First-principles data

formula  space group  case  functional  volume per atom [A^3/atom]  experiment
cristobalite-type BAsO4  No. 82  biaxial ε∥ = -1.5%, (001) plane  PBE+D3(BJ)  11  unstrained BAsO4 (I-4): volume 11.26 Å³/atom (diffraction)